First-principles data

With PBEsol+DMFT, we obtain for MgMoTeO6 in P312 a largest persistent d-electron local moment in the paramagnet of 0.000 μ_B and a maximum short-time (τ = 0) d-shell moment of 1.587 μ_B.
With DFT (r2SCAN), we obtain for tetragonal NaLi<sub>2</sub>SeCl in I4mm a directionally averaged hole effective mass (harmonic mean) of 1.092 m₀.
When GaTe (P63/mmc) is measured, the smallest direct gap is 1.45 eV (film, optical transmission). With HSE06+D3(BJ), we obtain for rhombohedral GaTe in R-3m (-1.5% [11-20] uniaxial strain) a calculated min. direct gap of 1.401 eV, a strain energy of 1.643 meV atom⁻¹ and a longitudinal stress in uniaxial tension (+) or compression (−) of -1.214 GPa.
With WC, we obtain for triclinic CaCd<sub>2</sub>Al<sub>2</sub>Se<sub>6</sub> in P1 a volume per atom of 28 Å³/atom.
Calculations on CdAsSe3 in R-3 with HSE06+D3(BJ) yield a minimum optical phonon frequency ω<sub>min</sub> at the Γ point (imaginary modes negative) of 29.08 cm⁻¹.
Calculations on Na2CdSnSeS3 in P1 with DFT (LDA) (remark: doubtful: it includes the strain energy of another functional's geometry) yield an energy of mixing ΔE<sub>mix</sub> (reference states: Na<sub>2</sub>CdSnS<sub>4</sub> and Na<sub>2</sub>CdSnSe<sub>4</sub>, both in space group I-4) of 0.586 meV atom⁻¹.
With DFT (r2SCAN), we obtain for tetragonal MgMnCo<sub>2</sub> in P4/mmm (-2.25% (001) biaxial strain) a lattice parameter a of 2.799 Å, a cell length c of 6.242 Å, a density ρ of 6.696 g cm⁻³, an average nearest-neighbor distance of 2.458 Å, a shortest Co–neighbor distance in the first coordination shell of 2.391 Å and a first-shell Co bond distance (max.) of 2.799 Å.
With BEEF-vdW, we obtain for trigonal Pd<sub>2</sub>AuSn<sub>2</sub> in P-3m1 a minimum optical phonon frequency ω<sub>min</sub> at the Γ point (imaginary modes negative) of 58.54 cm⁻¹.
In the lab, AlN (P63mc) shows a refractive index of 2.15 (at 413.3 nm). With G0W0+BSE, we obtain for cubic AlN in F-43m a 589 nm refractive index with excitonic contributions included of 2.197.
With r2SCAN+D3(BJ), we obtain for Cs2KLa3Te6 in C2/m a heat of formation of -1.8 eV atom⁻¹.
With DFT (PBEsol), we obtain for tetragonal Ti<sub>2</sub>MoPd in P4/mmm (remark: without LO-TO splitting) a top zone-centre optical mode of 317 cm⁻¹.
Calculations on hexagonal VWN<sub>2</sub> in P-62m with vdW-DF-cx (remark: doubtful: it includes the strain energy of another functional's geometry) yield a heat of formation of -1.2 eV atom⁻¹.
With PBEsol+U, we obtain for tetragonal CuAgCoBr<sub>4</sub> in I-4 (remark: doubtful: it includes the strain energy of another functional's geometry) an energy of mixing ΔE<sub>mix</sub> (reference states: Cu<sub>2</sub>CoBr<sub>4</sub> and Ag<sub>2</sub>CoBr<sub>4</sub>, both in space group I-42m) of -0.059 meV atom⁻¹.
Calculations on tetragonal HfCo<sub>3</sub>Al<sub>2</sub> in P4/mmm with hybrid DFT (HSE06) yield a minimum optical phonon frequency ω<sub>min</sub> at the Γ point (imaginary modes negative) of 110.4 cm⁻¹.
Calculations on BaSrMg4 in F-43m with MACE-MPA-0 (machine-learned potential) (remark: without LO-TO splitting) yield a top zone-centre optical mode of 204 cm⁻¹.
Calculations on hexagonal ScCo<sub>3</sub>B<sub>2</sub> in P6/mmm (+2% [11-20] uniaxial strain) with hybrid DFT (HSE06) (remark: without LO-TO splitting) yield a top zone-centre optical mode of 652 cm⁻¹.
Calculations on CsN3 in P4/mmm with DFT (LDA) yield a directionally averaged hole effective mass (harmonic mean) of 1.704 m₀.
With DFT (r2SCAN), we obtain for triclinic Zn<sub>3</sub>HgW<sub>2</sub>O<sub>8</sub> in P1 (-1.2% [001] uniaxial strain) a lattice parameter a of 4.804 Å, a b of 6.731 Å, a cell length c of 6.902 Å, a density ρ of 7.627 g cm⁻³, an average nearest-neighbor distance of 1.899 Å and a shortest Hg–neighbor distance in the first coordination shell of 2.361 Å.
Calculations on MgZn3O4 in Cmmm (-2.4% uniaxial strain along [100]) with DFT (PBEsol) yield a volume per atom of 10 Å³/atom.
Calculations on tetragonal Cs<sub>2</sub>O<sub>8</sub>IBr in I-4m2 (+1% (001) biaxial strain) with DFT (r2SCAN) yield a minimum optical phonon frequency ω<sub>min</sub> at the Γ point (imaginary modes negative) of -40.72 cm⁻¹, a mean electronic dielectric constant ε<sub>∞</sub> of 2.434, a long-wavelength refractive index n<sub>∞</sub> averaged over polarisation directions of 1.560 and a birefringence Δn (n<sub>e</sub> − n<sub>o</sub>) of -0.004.
Calculations on CsK2TlCl4 in P2/m with HISS yield a calculated energy band gap of 5.5 eV.
With HSE03, we obtain for monoclinic MgAgGaTe<sub>3</sub> in Cm (remark: doubtful) a directionally averaged hole effective mass (harmonic mean) of 0.599 m₀.
Calculations on tetragonal RuCuAl in P4/nmm with SevenNet-0 (machine-learned potential) (remark: without LO-TO splitting) yield a top zone-centre optical mode of 341 cm⁻¹.
Measurements on unstrained Sc2O3 (Ia-3) find a highest zone-centre phonon of 669 cm⁻¹ (powder, Raman). With DFT (r2SCAN), we obtain for B-type Sc2O3 in C2/m (-1.5% uniaxial strain along [001]) (remark: without LO-TO splitting) a top zone-centre optical mode of 698 cm⁻¹.